Within r²SCAN+rVV10, BiOsSe in P21/c, #14 is found to have a bulk modulus of 137 GPa.
Within DFT-PBE, Be6O3N2 in R3m, #160 is found to have a bulk modulus of 208 GPa.
Within DFT-r2SCAN, LaYIr3Pt in R-3m, #166 is found to have a bulk modulus of 191 GPa.
Rb2PbCl2F4 in I4/mmm, #139 was studied in DFT-r2SCAN, where its bulk modulus equals 16 GPa.
Within DFT-r2SCAN, GdBeGe in P-6m2, #187 is found to have a bulk modulus of 91 GPa.
Within DFT-r2SCAN, YSc2TiN4 in I4/mmm, #139 is found to have a bulk modulus of 215 GPa.
KYBe4N4 in I4/mcm, #140 was studied in r²SCAN+rVV10, where its bulk modulus equals 96 GPa.
nickel monoboride in Pnma, #62 was studied in DFT-r2SCAN, where its bulk modulus equals 275 GPa.
Within DFT-PBE, NdSmMg2Ag4 in P4/mmm, #123 is found to have a bulk modulus of 61 GPa.
Sc2Co3Si in P63/mmc, #194 was studied in DFT-r2SCAN, where its bulk modulus equals 137 GPa.
Ca2Pd2Al in C2/c, #15 was studied in DFT-r2SCAN, where its bulk modulus equals 67 GPa.
NbReO2(PO4)2 in P-1 was studied in DFT-r2SCAN, where its bulk modulus equals 81 GPa.
Within DFT-r2SCAN, Cr6PtSi in Pm-3, #200 is found to have a bulk modulus of 114 GPa.
ScCu5 in F-43m, #216 was studied in DFT-r2SCAN, where its bulk modulus equals 135 GPa.
Within r²SCAN+rVV10, NdTaO4 in P21/c is found to have a bulk modulus of 162 GPa.
Within DFT-r2SCAN, WOs2Rh2 in Cmcm, #63 is found to have a bulk modulus of 356 GPa.
BaTaO2F3 in P4/nmm, #129 was studied in r²SCAN+rVV10, where its bulk modulus equals 84 GPa.
Within DFT-r2SCAN, Gd2RhPt in Fm-3m, #225 is found to have a bulk modulus of 113 GPa.
Within r²SCAN+rVV10, Si2B3O4S3 in C2/m, #12 is found to have a bulk modulus of 56 GPa.
Tl2Hg2CdTe4 in C2/c, #15 was studied in r²SCAN+rVV10, where its bulk modulus equals 24 GPa.
Within r²SCAN+rVV10, PaCl4F in P-1, #2 is found to have a bulk modulus of 11 GPa.
Within DFT-r2SCAN, BeCN2 in I-42d, #122 is found to have a bulk modulus of 113 GPa.
Within DFT-r2SCAN, Li2AuAs in F-43m is found to have a bulk modulus of 69 GPa.
EuAu2Ge2 in I4/mmm, #139 was studied in DFT-r2SCAN, where its bulk modulus equals 83 GPa.
Within DFT-r2SCAN, MoCuSi2 in P4/nmm is found to have a bulk modulus of 184 GPa.
NbVO2 in R-3m, #166 was studied in DFT-PBE, where its bulk modulus equals 246 GPa.
perovskite barium metastannate was studied in DFT-PBE, where its bulk modulus equals 134 GPa. In the lab, it shows a bulk modulus of 145.8 GPa (polycrystal, 95% dense, ultrasonic pulse-echo).
Within DFT-r2SCAN, YZnSi in P-6m2 is found to have a bulk modulus of 92 GPa.
Within r²SCAN+rVV10, CoMnO3(OH) in Pm is found to have a bulk modulus of 214 GPa.
Within r²SCAN+rVV10, PaUO4Cl2 in P21/m, #11 is found to have a bulk modulus of 53 GPa.
WRe in Pm-3m, #221 was studied in DFT-r2SCAN, where its bulk modulus equals 354 GPa.
Within DFT-r2SCAN, Zr2Ir6B in Fm-3m is found to have a bulk modulus of 292 GPa.